[PBEsol] Fe2Co2PdNi3 [Pmm2], +1% biaxial strain in the (001) plane: D(E) averaged from about 0.2 eV below to about 0.2 eV above E_F = 0.757 states/eV per atom, spin polarisation near the Fermi level = -57.60 %, max. atomic spin moment m_s = 2.921 μB, ΔE vs. the undeformed cell = 1.721 meV atom⁻¹, average in-plane stress (tensile positive) = 2.603 GPa
[LDA] tetragonal calcium titanate (CaTiO3) [P4mm]: average electron effective mass = 0.59 m_e
[PBE] CaGe2O5 [P-1], +3% uniaxial strain along [010]: theoretical E_g (direct) = 2.357 eV
[LDA (VWN)] Ta2VO6 [P42/mnm], spins alternating (001) planes: net magnetic moment μ = 0.00 μB/atom
[TPSS] θ-alumina [C2/m], biaxially strained by +1.5% in the (001) plane, cell otherwise fixed: theoretical energy gap = 4.30 eV; vs measured: unstrained Al2O3 (θ, C2/m): band gap 7.4 eV
[LDA] trigonal RuCo2Si6 [P-3m1], biaxial ε_∥ = +2%, (11-20) plane: volume = 13.2 Å³ per atom
[Stillinger-Weber (force field)] zinc-blende cadmium selenide, fixed HgSe cell: B_0 = 51 GPa; vs measured: unstrained CdSe (P63mc): bulk modulus 53.2 GPa (ultrasonics)
[PW91] orthorhombic Ti2CN [Pmm2], biaxial ε_∥ = -1.2%, (100) plane: D(E) averaged from about 0.2 eV below to about 0.2 eV above E_F = 0.742 states/eV per atom, mean Fermi speed = 2.345 10⁵ m/s
[PBEsol0] In4AlP5 [R3m]: theoretical energy gap = 2.25 eV; vs measured: Al0.2In0.8P (P63mc): band gap 1.8 eV (nanostructure, 300 K, broad cathodoluminescence peak assigned to the shell)
[r²SCAN] LiCr4Co3O12 [Im-3]: net magnetic moment μ = 0.20 μB/atom
[PBEsol] monoclinic GeSiN2O [P2_1], biaxial ε_∥ = +1.5%, (010) plane: maximum first-shell Si–neighbour separation r_max = 1.745 Å, ε_zz (z normal to the (010) plane) = -0.352 %
[r²SCAN] orthorhombic GaAl5N6 [Amm2]: volume = 9.9 Å³ per atom
[PBE] tetragonal LiSc2Ga2 [P4/mbm], biaxially strained by +2.4% in the (100) plane, cell otherwise fixed: theoretical energy gap = 0.00 eV
[TPSS] CuPt-ordered In0.5Ga0.5Sb, biaxial ε_∥ = +2.4%, (0001) plane: ΔE vs. the undeformed cell = 9.443 meV atom⁻¹, average in-plane stress (tensile positive) = 1.921 GPa
[r²SCAN] tetragonal KCdSb [P4/nmm]: volume = 32.2 Å³ per atom
[PBE] rhombohedral Li2TiWO6 [R3] (remark: doubtful): average electron effective mass = 2.78 m_e
[r2SCAN+rVV10] hexagonal ordered W0.75Mo0.25O2 [P-6m2]: harmonic mean of the directional hole effective masses = 0.498 m_e, Voigt–Reuss–Hill shear modulus = 66.92 GPa, Young's modulus (Voigt–Reuss–Hill average) = 168.9 GPa, single-crystal elastic constant C11 = 558.5 GPa, single-crystal elastic constant C12 = 192.6 GPa
[GFN1-xTB (tight binding)] tetragonal GaAl2P3 [I-4m2], biaxial ε_∥ = -2%, (100) plane: ΔE vs. the undeformed cell = 7.719 meV atom⁻¹, average in-plane stress (tensile positive) = -2.937 GPa
[PBEsol] alpha-cesium lead iodide [Pm-3m]: theoretical energy gap = 1.19 eV
[LDA] C3Si2 [R3m], -2% biaxial strain in the (11-20) plane: volume = 9.1 Å³ per atom
[PBEsol] layered perovskite Li2La2Ti3O10, at 16 gigapascals: volume strain ε_V = -11.58 %
[PBEsol] trigonal Ru2Pt [P-3m1]: volume = 13.9 Å³ per atom
[r²SCAN] Ag2CuSn [Pm] (remark: doubtful: it includes the strain energy of another functional's geometry): ΔH_f = 0.08 eV/atom
[PBE] monoclinic Mg7IrCo4 [Cm]: lattice parameter a = 10.48 Å, b-axis lattice constant = 8.335 Å, unit-cell parameter c = 6.516 Å, conventional unit-cell parameter β = 127.5 degrees